compound & symmetry & system & method & remark & result & experiment \\
\hline
ilmenite NaSbO$_{3}$ & - & -0.5% biaxial strain in the (0001) plane & GGA-PBEsol & without LO-TO splitting & highest zone-center phonon frequency 648 cm-1 & - \\
Ge$_{3}$Sn & No. 115 & - & GGA-PBEsol & - & elastic constant C33 94.55 GPa; elastic constant C44 45.71 GPa; Poisson's ratio (Hill average) 0.241; Vickers hardness (empirical estimate) 5.554 GPa; longitudinal speed of sound in a polycrystal 4.450 km/s; transverse speed of sound in a polycrystal 2.599 km/s & - \\
Cd$_{7}$S$_{3}$Se$_{2}$Te$_{2}$ & No. 44 & - & SevenNet-l3i5 (machine-learned potential) & - & shear modulus (Hill average) 13.94 GPa; Young's modulus (Hill average) 37.86 GPa; Poisson's ratio (Hill average) 0.358; longitudinal speed of sound in a polycrystal 3.499 km/s; transverse speed of sound in a polycrystal 1.645 km/s; elastic Debye temperature 177.7 K & - \\
CsRb$_{3}$H$_{2}$Br$_{2}$ & No. 139 & - & SevenNet-0 (machine-learned potential) & without LO-TO splitting & highest zone-center phonon frequency 455 cm-1 & - \\
TiV$_{2}$NbO$_{8}$ & No. 35 & +1.12% shear strain between [001] and [100] & GGA-PBEsol & - & mean distance to the nearest neighbour 1.909 Å; shortest distance from V to its first shell of neighbours 1.849 Å; longest distance from V to its first shell of neighbours 2.028 Å & - \\
CrMoN2 & Pmm2 & - & PET-OMat-S (machine-learned potential) & without LO-TO splitting & highest zone-center phonon frequency 612 cm-1 & - \\
TiTaVSi$_{6}$ & No. 3 & - & MACE-MPA-0 (machine-learned potential) & - & shear modulus (Hill average) 138.2 GPa; Young's modulus (Hill average) 336.2 GPa; Poisson's ratio (Hill average) 0.216; longitudinal speed of sound in a polycrystal 7.975 km/s; transverse speed of sound in a polycrystal 4.800 km/s; elastic Debye temperature 659.1 K & - \\
IrCuAl$_{2}$ & No. 123 & - & GGA-PBEsol & - & lowest optical phonon at the zone centre (negative if imaginary) 63.08 cm⁻¹ & - \\
ZnSiN$_{2}$ & No. 160 & - & PET-MAD-S 1.6 (machine-learned potential) & without LO-TO splitting & highest zone-center phonon frequency 1014 cm-1 & - \\
GeSiO$_{4}$ & No. 5 & +1% biaxial strain in the (010) plane & GGA-PBE & - & energy relative to the unstrained cell 0.712 meV/atom; mean in-plane stress, positive in tension 0.919 GPa & - \\
zincblende GaAs & No. 216 & -1% uniaxial strain along [111] & GGA-PBE & - & volume 23.8 Å³/atom & unstrained GaAs (F-43m): volume 22.59 Å³/atom (diffraction) \\
Lu6AuCd & Pm-3 & at 6 GPa & GGA-PBE & - & density of states within about 0.2 eV of the Fermi level 1.119 states/eV per atom & - \\
InGa2AlO6 & R3 & -4.5% biaxial strain in the (0001) plane & HSE06@PBE & - & computed smallest direct gap 4.816 eV & - \\
CuTaO$_{3}$ & No. 63 & - & GGA-PBE & - & bulk modulus 50 GPa & - \\
VW & No. 221 & - & r²SCAN & doubtful: it includes the strain energy of another functional's geometry & energy relative to the Cmmm structure -6.95 meV/atom & - \\
Mg2ZnO3 & Immm & +4.5% biaxial strain in the (001) plane & PBE0@PBE & - & computed band gap 5.00 eV & - \\
WMoSe6 & P4/mmm & - & GGA-PBE & - & density of states within about 0.2 eV of the Fermi level 0.782 states/eV per atom & - \\
TiSeTe & No. 6 & on the lattice of MoSeTe & PBE+D3(BJ) & - & density of states within about 0.4 eV of the Fermi level 0.460 states/eV per atom & - \\
LaGa$_{2}$ & No. 191 & +0.5% biaxial strain in the (0001) plane & GGA-PBEsol & - & lattice constant a 4.318 Å; lattice constant c 4.349 Å; density 6.583 g/cm³; mean distance to the nearest neighbour 2.765 Å; shortest distance from La to its first shell of neighbours 3.308 Å; longest distance from La to its first shell of neighbours 3.308 Å & unstrained LaGa2 (C32, P6/mmm): a = 4.33, c = 4.4 Å \\
ScAlN$_{2}$ & No. 166 & - & GW (G₀W₀@PBE) & - & computed smallest direct gap 3.878 eV & - \\
Au2Bi & Fd-3m & - & PET-OMat-S (machine-learned potential) & - & shear modulus (Hill average) 26.88 GPa; Young's modulus (Hill average) 74.22 GPa; elastic constant C11 134.9 GPa; elastic constant C12 88.09 GPa; elastic constant C44 29.46 GPa & - \\
L12 Cu3Ag & Pm-3m & +2% biaxial strain in the (001) plane & GGA-PBEsol & doubtful & density of states within about 0.2 eV of the Fermi level 0.273 states/eV per atom & - \\
Mg3Cu5 & C222 & -2% uniaxial strain along [001] & EAM (force field) & - & volume 16.0 Å³/atom & - \\
Ga$_{7}$AlP$_{8}$ & No. 156 & -2% biaxial strain in the (0001) plane & GGA-PBEsol & - & mean electron effective mass 0.31 m_e & - \\
SnWO5 & Pm & - & GGA-PBEsol & - & formation energy -1.85 eV/atom & - \\
Ge$_{3}$Si & No. 160 & -1.2% biaxial strain in the (11-20) plane & GFN1-xTB (tight binding) & without LO-TO splitting & highest zone-center phonon frequency 334 cm-1 & - \\
CaCu5-type LaCo$_{5}$ & - & - & SevenNet-0 (machine-learned potential) & - & volume 14.5 Å³/atom & volume 14.96 Å³/atom (diffraction) \\
Hf$_{4}$CN & No. 119 & - & GGA-PBE & - & density of states within about 0.2 eV of the Fermi level 0.382 states/eV per atom & - \\
CdZnTe$_{2}$ & No. 156 & +1% biaxial strain in the (0001) plane & HSE06@PBE & - & computed band gap 1.44 eV & - \\
SnGeO4 & Pnc2 & -1.5% biaxial strain in the (001) plane & rev-vdW-DF2 & - & computed band gap 1.55 eV & - \\
HfFeSe & No. 216 & +2.4% uniaxial strain along [111], other dimensions held & GGA-PBEsol & - & mean distance to the nearest neighbour 2.492 Å; shortest distance from Se to its first shell of neighbours 2.489 Å; longest distance from Se to its first shell of neighbours 2.551 Å & - \\
ScCu$_{2}$InO$_{4}$ & No. 164 & - & GW (G₀W₀@PBE) & - & computed band gap 1.59 eV & - \\